Calculations on the lithium magnesium bismuth arsenide Li₂Mg₂BiAs [P4̄m2, #115] with EV93 (remark: doubtful) yield a mean clamped-ion dielectric constant of 9.681 and a zero-frequency electronic refractive index (directional average) of 3.111.
Experimentally, Cd2SeS (alloy, P63mc) has a refractive index of 2.35 (film, transmission). Calculations on Cd₂SeS [P4̄m2, #115] with DFT (PBEsol) (remark: doubtful) yield a mean clamped-ion dielectric constant of 8.139 and a zero-frequency electronic refractive index (directional average) of 2.853.
With EV93, we obtain for BaTeI [Immm, #71] a mean clamped-ion dielectric constant of 4.367 and a zero-frequency electronic refractive index (directional average) of 2.090.
With DFT (PBEsol), we obtain for Cs₂ClF [P4/mmm, #123] a mean clamped-ion dielectric constant of 2.413, a zero-frequency electronic refractive index (directional average) of 1.553 and an optical anisotropy Δn (ne − no) of -0.004.
With SG4, we obtain for Pb₂GeBr₆ [P3̄1m, #162] a mean clamped-ion dielectric constant of 5.145 and a zero-frequency electronic refractive index (directional average) of 2.268.
Calculations on the potassium sodium gold carbide K₂NaAu₃C₆ [C2/m, #12] with DFT (PBEsol) yield a mean clamped-ion dielectric constant of 4.470 and a zero-frequency electronic refractive index (directional average) of 2.114.
With DFT (PBEsol), we obtain for Zr4Pt4SnGeSi2 [Pm] (remark: doubtful) a mean clamped-ion dielectric constant of 16.74 and a zero-frequency electronic refractive index (directional average) of 4.092.
With DFT (PBEsol), we obtain for the strontium lead selenide SrPb₂Se₃ [Immm, #71] a mean clamped-ion dielectric constant of 12.59 and a zero-frequency electronic refractive index (directional average) of 3.549.
Calculations on Au3TaS4 [P-43m] with DFT (PBEsol) (remark: doubtful) yield a mean clamped-ion dielectric constant of 7.434 and a zero-frequency electronic refractive index (directional average) of 2.727.
With EV93, we obtain for Al4AsSb3 [P3m1] (remark: doubtful) a mean clamped-ion dielectric constant of 10.25 and a zero-frequency electronic refractive index (directional average) of 3.202.
Calculations on the potassium magnesium zirconium selenide K₂MgZrSe₄ [P2/m, #10] with DFT (PBEsol) (remark: doubtful) yield a mean clamped-ion dielectric constant of 7.393 and a zero-frequency electronic refractive index (directional average) of 2.719.
With DFT (PBEsol), we obtain for NaBa₂Sr₂Ta₃O₁₂ [Fmmm, #69] a mean clamped-ion dielectric constant of 4.709 and a zero-frequency electronic refractive index (directional average) of 2.170.
With DFT (PBEsol), we obtain for the cesium calcium zinc selenide Cs₂CaZn₂Se₄ [C2/m, #12] a mean clamped-ion dielectric constant of 5.348 and a zero-frequency electronic refractive index (directional average) of 2.312.
Calculations on SrMgP₂O₇ [C2, #5] with HLE16 yield a mean clamped-ion dielectric constant of 2.451 and a zero-frequency electronic refractive index (directional average) of 1.565.
Calculations on In₂Al₂GaP₃S₃ [Pmm2, #25] with DFT (PBEsol) (remark: doubtful) yield a mean clamped-ion dielectric constant of 7.625 and a zero-frequency electronic refractive index (directional average) of 2.761.
Calculations on the yttrium indium gallium nitride YInGa₄N₆ [Cm, #8] with DFT (PBEsol) yield a mean clamped-ion dielectric constant of 6.502 and a zero-frequency electronic refractive index (directional average) of 2.550.
With N12, we obtain for ZnAlAsS [R3m] a mean clamped-ion dielectric constant of 7.261 and a zero-frequency electronic refractive index (directional average) of 2.695.
Calculations on AgInGeO₄ [I4̄, #82] with DFT (PBEsol) (remark: doubtful) yield a mean clamped-ion dielectric constant of 4.468 and a zero-frequency electronic refractive index (directional average) of 2.114.
Calculations on Al₃As₂Sb [P6₃mc, #186] with HLE16 (remark: doubtful) yield a mean clamped-ion dielectric constant of 8.462 and a zero-frequency electronic refractive index (directional average) of 2.909.
In experiments on NaH3Si2O6 (Fdd2), the refractive index is 1.523 (at 589 nm, greatest principal value). Calculations on NaH₃Si₂O₆ [Fdd2, #43] with DFT (PBEsol) yield a mean clamped-ion dielectric constant of 2.403 and a zero-frequency electronic refractive index (directional average) of 1.550.
Calculations on Ga2SiO5 [Cmcm] with r2SCAN meta-GGA yield a mean clamped-ion dielectric constant of 3.445 and a zero-frequency electronic refractive index (directional average) of 1.856.
With r²SCAN+D3(BJ)-ATM, we obtain for Cs₂KLi₃Se₃O₁₂ [Imm2, #44] a mean clamped-ion dielectric constant of 2.268 and a zero-frequency electronic refractive index (directional average) of 1.506.
Calculations on Ga₅AlP₄As₂ [Pm, #6] with N12 yield a mean clamped-ion dielectric constant of 10.25 and a zero-frequency electronic refractive index (directional average) of 3.201.
With EV93, we obtain for Cs₂Cd₂OSe₂ [C2/m, #12] a mean clamped-ion dielectric constant of 4.516 and a zero-frequency electronic refractive index (directional average) of 2.125.
With SG4, we obtain for Ba₂Sr₂P₂O [I4/mmm, #139] (remark: doubtful) a mean clamped-ion dielectric constant of 9.631 and a zero-frequency electronic refractive index (directional average) of 3.103.
Calculations on Cs₂SiH₆ [Fm3̄m, #225] with N12 yield a mean clamped-ion dielectric constant of 2.993, a zero-frequency electronic refractive index (directional average) of 1.730 and an optical anisotropy Δn (ne − no) of 0.000.
With DFT (PBEsol), we obtain for Ba₂SeS₃ [P1, #1] (remark: doubtful) a mean clamped-ion dielectric constant of 6.474 and a zero-frequency electronic refractive index (directional average) of 2.544.
Calculations on the calcium gallium tin oxide CaGa₂SnO₆ [R3̄, #148] with r²SCAN+D3(BJ)-ATM yield a mean clamped-ion dielectric constant of 3.333, a zero-frequency electronic refractive index (directional average) of 1.826 and an optical anisotropy Δn (ne − no) of -0.186.
Calculations on Sc₅As₃Se₃ [Pmm2, #25] with DFT (PBEsol) (remark: doubtful) yield a mean clamped-ion dielectric constant of 7.318 and a zero-frequency electronic refractive index (directional average) of 2.705.
With DFT (PBEsol), we obtain for HfGeO4 [I41/amd] a mean clamped-ion dielectric constant of 4.308, a zero-frequency electronic refractive index (directional average) of 2.076 and an optical anisotropy Δn (ne − no) of 0.126.
With SG4, we obtain for Ga₂SeSTe [Cc, #9] a mean clamped-ion dielectric constant of 7.212 and a zero-frequency electronic refractive index (directional average) of 2.686.
Calculations on the beryllium cadmium zinc sulfide BeCdZn₂S₄ [Cm, #8] with r²SCAN+D4 yield a mean clamped-ion dielectric constant of 5.354 and a zero-frequency electronic refractive index (directional average) of 2.314.